DFT results

Crystal	Symmetry	Theory	Result	expt.
BaBi₂CoO₁₀P₂	P2₁/c	r2SCAN+U	V_zz at the Ba nucleus -7.89 ×10²¹ V/m²; EFG asymmetry parameter η at the Ba site 0.27; absolute value of eQV_zz/h at the barium nucleus 45.1 MHz; highest ν_NQR(Ba) 22.8 MHz; V_zz at the Co nucleus 9.85 ×10²¹ V/m²; EFG asymmetry parameter η at the Co site 0.20	-
SrCO₃	P2₁/m	r²SCAN	V_zz at the Sr nucleus -3.04 ×10²¹ V/m²; EFG asymmetry parameter η at the Sr site 0.86; absolute value of eQV_zz/h at the strontium nucleus 22.4 MHz; highest ν_NQR(Sr) 3.50 MHz; V_zz at the C nucleus 3.06 ×10²¹ V/m²; EFG asymmetry parameter η at the C site 0.01	SrCO3 (Pnma): field gradient asymmetry 0.16 (for Sr, by nuclear magnetic resonance, on a powder), quadrupole coupling 8.4 MHz (for Sr, for ⁸⁷Sr, by nuclear magnetic resonance, on a powder)
RhNb₈Ta₂	C2/m	r²SCAN	V_zz at the Ta nucleus -10.1 ×10²¹ V/m²; EFG asymmetry parameter η at the Ta site 0.50; absolute value of eQV_zz/h at the tantalum nucleus 774 MHz; highest ν_NQR(Ta) 162 MHz; V_zz at the Rh nucleus -2.27 ×10²¹ V/m²; EFG asymmetry parameter η at the Rh site 0.28	-
Bi₂Au₃K₃	R3̄m	r2SCAN+rVV10	V_zz at the Bi nucleus 21.6 ×10²¹ V/m²; EFG asymmetry parameter η at the Bi site 0.00; absolute value of eQV_zz/h at the bismuth nucleus 220 MHz; highest ν_NQR(Bi) 36.7 MHz	-
FeMnMo	Imma	r²SCAN	V_zz at the Mo nucleus -2.30 ×10²¹ V/m²; EFG asymmetry parameter η at the Mo site 0.54; absolute value of eQV_zz/h at the molybdenum nucleus 1.22 MHz; highest ν_NQR(Mo) 0.349 MHz; V_zz at the Mn nucleus 2.47 ×10²¹ V/m²; EFG asymmetry parameter η at the Mn site 0.71	-
Al₃Pd₁₂Sb	P4/mmm	r²SCAN	V_zz at the Sb nucleus 4.13 ×10²¹ V/m²; EFG asymmetry parameter η at the Sb site 0.00; absolute value of eQV_zz/h at the antimony nucleus 54.2 MHz; highest ν_NQR(Sb) 16.3 MHz	-
CaYCu2	Amm2	r²SCAN	V_zz at the Ca nucleus -0.60 ×10²¹ V/m²; EFG asymmetry parameter η at the Ca site 0.80; absolute value of eQV_zz/h at the calcium nucleus 0.593 MHz; highest ν_NQR(Ca) 0.119 MHz; V_zz at the Y nucleus 3.59 ×10²¹ V/m²; EFG asymmetry parameter η at the Y site 0.76	-
Sr₈SbP₄	C2/m	r2SCAN+rVV10	V_zz at the Sb nucleus -18.6 ×10²¹ V/m²; EFG asymmetry parameter η at the Sb site 0.21; absolute value of eQV_zz/h at the antimony nucleus 244 MHz; highest ν_NQR(Sb) 72.6 MHz	-
BaMgZnIn2	I-4m2	r²SCAN	V_zz at the In nucleus -4.12 ×10²¹ V/m²; EFG asymmetry parameter η at the In site 0.69; absolute value of eQV_zz/h at the indium nucleus 76.9 MHz; highest ν_NQR(In) 12.3 MHz	-
La₄GeSb	P2₁/m	r²SCAN	V_zz at the Ge nucleus -2.88 ×10²¹ V/m²; EFG asymmetry parameter η at the Ge site 0.30; absolute value of eQV_zz/h at the germanium nucleus 13.7 MHz; highest ν_NQR(Ge) 2.26 MHz; V_zz at the Sb nucleus 7.10 ×10²¹ V/m²; EFG asymmetry parameter η at the Sb site 0.80	-
In₃Ti₂Hf₃	P6₃/mcm	r²SCAN	V_zz at the Hf nucleus -8.78 ×10²¹ V/m²; EFG asymmetry parameter η at the Hf site 0.74; absolute value of eQV_zz/h at the hafnium nucleus 715 MHz; highest ν_NQR(Hf) 144 MHz; V_zz at the Ti nucleus -3.01 ×10²¹ V/m²; EFG asymmetry parameter η at the Ti site 0.02	-
RhTa₈	I4/mmm	r²SCAN	V_zz at the Rh nucleus 9.95 ×10²¹ V/m²; EFG asymmetry parameter η at the Rh site 0.00	-
LiIO₄	P2₁/c	r²SCAN	V_zz at the Li nucleus 0.05 ×10²¹ V/m²; EFG asymmetry parameter η at the Li site 0.34; absolute value of eQV_zz/h at the lithium nucleus 0.049 MHz; highest ν_NQR(Li) 0.025 MHz; V_zz at the I nucleus -3.28 ×10²¹ V/m²; EFG asymmetry parameter η at the I site 0.68	-
Y₂CaSe₂S₂	P2/m	r2SCAN+rVV10	V_zz at the Ca nucleus -1.91 ×10²¹ V/m²; EFG asymmetry parameter η at the Ca site 0.28; absolute value of eQV_zz/h at the calcium nucleus 1.88 MHz; highest ν_NQR(Ca) 0.401 MHz; V_zz at the Se nucleus -5.08 ×10²¹ V/m²; EFG asymmetry parameter η at the Se site 0.54	-
LaRh3Sb	Cmcm	r²SCAN	V_zz at the La nucleus -9.59 ×10²¹ V/m²; EFG asymmetry parameter η at the La site 0.07; absolute value of eQV_zz/h at the lanthanum nucleus 47.7 MHz; highest ν_NQR(La) 10.2 MHz; V_zz at the Sb nucleus 19.0 ×10²¹ V/m²; EFG asymmetry parameter η at the Sb site 0.23	-
HfZr2PdCu2Al3	Amm2	r²SCAN	V_zz at the Cu nucleus -3.30 ×10²¹ V/m²; EFG asymmetry parameter η at the Cu site 0.22; absolute value of eQV_zz/h at the copper nucleus 17.6 MHz; highest ν_NQR(Cu) 8.85 MHz	-
GaFe₂MnN	C2/m	r²SCAN	V_zz at the Ga nucleus -2.11 ×10²¹ V/m²; EFG asymmetry parameter η at the Ga site 0.97; absolute value of eQV_zz/h at the gallium nucleus 8.74 MHz; highest ν_NQR(Ga) 5.01 MHz; V_zz at the N nucleus -0.83 ×10²¹ V/m²; EFG asymmetry parameter η at the N site 0.93	-
ZrInBa₂O₆	P4/mmm	r²SCAN	V_zz at the Ba nucleus -0.11 ×10²¹ V/m²; EFG asymmetry parameter η at the Ba site 0.00; absolute value of eQV_zz/h at the barium nucleus 0.618 MHz; highest ν_NQR(Ba) 0.309 MHz; V_zz at the In nucleus 1.24 ×10²¹ V/m²; EFG asymmetry parameter η at the In site 0.00	-
La8As3P3N	R-3m	r2SCAN+rVV10	V_zz at the N nucleus -0.06 ×10²¹ V/m²; EFG asymmetry parameter η at the N site 0.00; absolute value of eQV_zz/h at the nitrogen nucleus 0.029 MHz; highest ν_NQR(N) 0.022 MHz	-
La5Co2Zn	I4/mcm	r²SCAN	V_zz at the Co nucleus 3.46 ×10²¹ V/m²; EFG asymmetry parameter η at the Co site 0.15; absolute value of eQV_zz/h at the cobalt nucleus 35.2 MHz; highest ν_NQR(Co) 7.52 MHz	-
MgNi(OH)2Cl2	P3m1	r2SCAN+U+rVV10	V_zz at the Mg nucleus 1.03 ×10²¹ V/m²; EFG asymmetry parameter η at the Mg site 0.00; absolute value of eQV_zz/h at the magnesium nucleus 4.97 MHz; highest ν_NQR(Mg) 1.49 MHz; V_zz at the Ni nucleus 0.139 ×10²¹ V/m²; EFG asymmetry parameter η at the Ni site 0.00	-
BiNiCeH₂	P6₃/mmc	r²SCAN	V_zz at the Ni nucleus 1.87 ×10²¹ V/m²; EFG asymmetry parameter η at the Ni site 0.02; absolute value of eQV_zz/h at the nickel nucleus 7.33 MHz; highest ν_NQR(Ni) 3.67 MHz; V_zz at the Bi nucleus 21.6 ×10²¹ V/m²; EFG asymmetry parameter η at the Bi site 0.01	-
Al₂CuPtY	I4mm	r²SCAN	V_zz at the Y nucleus 7.23 ×10²¹ V/m²; EFG asymmetry parameter η at the Y site 0.00; V_zz at the Cu nucleus -1.68 ×10²¹ V/m²; EFG asymmetry parameter η at the Cu site 0.00; absolute value of eQV_zz/h at the copper nucleus 8.95 MHz; highest ν_NQR(Cu) 4.47 MHz	-
C12H22Br2	C2/c	r2SCAN+rVV10	V_zz at the Br nucleus 71.2 ×10²¹ V/m²; EFG asymmetry parameter η at the Br site 0.04; absolute value of eQV_zz/h at the bromine nucleus 531 MHz; highest ν_NQR(Br) 266 MHz	-
Ce2MgGe2	P4/mbm	r²SCAN	V_zz at the Mg nucleus -0.24 ×10²¹ V/m²; EFG asymmetry parameter η at the Mg site 0.04; absolute value of eQV_zz/h at the magnesium nucleus 1.15 MHz; highest ν_NQR(Mg) 0.346 MHz; V_zz at the Ge nucleus -10.1 ×10²¹ V/m²; EFG asymmetry parameter η at the Ge site 0.89	-
MgAu2Ge	P21/m	r²SCAN	V_zz at the Mg nucleus 0.91 ×10²¹ V/m²; EFG asymmetry parameter η at the Mg site 0.66; absolute value of eQV_zz/h at the magnesium nucleus 4.39 MHz; highest ν_NQR(Mg) 1.23 MHz; V_zz at the Ge nucleus 6.02 ×10²¹ V/m²; EFG asymmetry parameter η at the Ge site 0.31	-
Nb₇Ti	I4/mmm	r²SCAN	V_zz at the Ti nucleus 0.17 ×10²¹ V/m²; EFG asymmetry parameter η at the Ti site 0.00; absolute value of eQV_zz/h at the titanium nucleus 1.00 MHz; highest ν_NQR(Ti) 0.214 MHz	-
AlRh₂Sr₂	Immm	r²SCAN	V_zz at the Sr nucleus -6.61 ×10²¹ V/m²; EFG asymmetry parameter η at the Sr site 0.22; absolute value of eQV_zz/h at the strontium nucleus 48.8 MHz; highest ν_NQR(Sr) 8.10 MHz; V_zz at the Rh nucleus -11.1 ×10²¹ V/m²; EFG asymmetry parameter η at the Rh site 0.27	-
PtCoGeAs	P3m1	r²SCAN	V_zz at the Co nucleus -0.16 ×10²¹ V/m²; EFG asymmetry parameter η at the Co site 0.50; absolute value of eQV_zz/h at the cobalt nucleus 1.59 MHz; highest ν_NQR(Co) 0.333 MHz; V_zz at the Ge nucleus 4.76 ×10²¹ V/m²; EFG asymmetry parameter η at the Ge site 0.02	-
Al₂Cu₄ZrSr	P6̄m2	r²SCAN	V_zz at the Sr nucleus -2.61 ×10²¹ V/m²; EFG asymmetry parameter η at the Sr site 0.00; absolute value of eQV_zz/h at the strontium nucleus 19.2 MHz; highest ν_NQR(Sr) 3.21 MHz; V_zz at the Zr nucleus -2.94 ×10²¹ V/m²; EFG asymmetry parameter η at the Zr site 0.00	-
B20 TcSi	-	r²SCAN	V_zz at the Tc nucleus -2.13 ×10²¹ V/m²; EFG asymmetry parameter η at the Tc site 0.00; absolute value of eQV_zz/h at the technetium nucleus 6.66 MHz; highest ν_NQR(Tc) 1.11 MHz; V_zz at the Si nucleus -3.40 ×10²¹ V/m²; EFG asymmetry parameter η at the Si site 0.00	-
BiYCaSe₄	P2/m	r2SCAN+rVV10	V_zz at the Ca nucleus -1.13 ×10²¹ V/m²; EFG asymmetry parameter η at the Ca site 0.18; absolute value of eQV_zz/h at the calcium nucleus 1.12 MHz; highest ν_NQR(Ca) 0.239 MHz; V_zz at the Y nucleus -3.77 ×10²¹ V/m²; EFG asymmetry parameter η at the Y site 0.15	-